DFT results

ordered Na2AuSb0.5As0.5 (space group Amm2), +1.5% (100) biaxial strain by PBEsol -> theoretical E_gap 0.31 eV
Lu2CdS4 (space group Fd-3m), -0.8% biaxial strain in the (001) plane by r2SCAN -> theoretical E_gap 1.55 eV; vs experiment: unstrained Lu2CdS4 (Fd-3m): band gap = 2.5 eV (powder, 300 K, optical)